Calculated properties

Compound & Space group & Case & Functional & Remark & Result & experiment \\
\hline
ScGeSbTe4 & Cmme & - & PBE & - & D_calc 5.753 g/cm^3; mean distance to the closest neighbouring atom 2.974 Å; lattice constant a 8.482 Å; b-axis length 11.85 Å; unit-cell edge length c 8.609 Å & - \\
ReO3-type WO3 & - & +0.8% biaxial strain in the (001) plane & PBEsol & - & lowest ω_opt(Γ) (< 0 if imaginary) -295.2 cm^-1 & - \\
S & P3121 & - & SevenNet-l3i5 (machine-learned potential) & doubtful: it relaxed to a cell whose proportions differ from the given one's by over 8%; without LO-TO splitting & top zone-centre optical mode 456 cm^-1 & S (orthorhombic (rhombic), Fddd): highest zone-centre phonon = 477 cm⁻¹ (100 K, Raman-active Ag internal mode, Raman scattering) \\
RuPtNi4Si6 & I-42m & - & PET-OMat-S (machine-learned potential) & - & V/N 14 A^3/atom & - \\
Ca3AsSb & Pm-3m & - & r2SCAN+rVV10 & - & V/N 33 A^3/atom & - \\
Pt7Ge2Si2 & P3m1 & - & vdW-DF2 & - & calculated Eg 0.0 eV & - \\
ordered Si0.5Ge0.5 & Imm2 & - & PET-MAD-S 1.6 (machine-learned potential) & - & V/N 21 A^3/atom & - \\
ordered ZnS0.5Se0.5 & P3m1 & - & WC & - & conduction-band effective mass 0.12 m_0 & - \\
TiSe & P63/mmc & on the lattice of TiTe & PBEsol & - & density of states within about 0.2 eV of the Fermi energy 0.831 states/eV per atom & - \\
TiSnO4 & I-4m2 & - & PBE0 & - & calculated Eg 4.6 eV & - \\
Hg2Mn2SeTe3 & P3m1 & - & PBE & - & calculated Eg 0.0 eV & - \\
cubic perovskite PbSnO3 & - & - & PBE+U & - & calculated Eg 1.1 eV & PbSnO3 (Fd-3m): band gap = 2.8 eV (powder, UV-vis diffuse reflectance) \\
ordered GaSe0.5S0.5 & - & freestanding sheet & WC & - & enthalpy of formation -0.6 eV/atom & - \\
Fe9CoPtPd & Pm & +1.6% uniaxial strain along [001] & EAM (force field) & - & E_strained − E_unstrained 1.817 meV/atom; longitudinal stress in uniaxial tension (+) or compression (−) 3.068 GPa & - \\
Fe3Ir4Ni2Si3 & P-3m1 & - & r2SCAN & - & spin polarisation of the electronic states near the Fermi level -26.17 %; maximum spin magnetic moment on a single atom 3.171 Bohr magnetons & - \\
TiPdGe & P-62m & -1% biaxial strain in the (0001) plane & SevenNet-0 (machine-learned potential) & - & V/N 16 A^3/atom & unstrained TiPdGe (P-62m): volume = 15.52 Å³/atom (293 K, diffraction) \\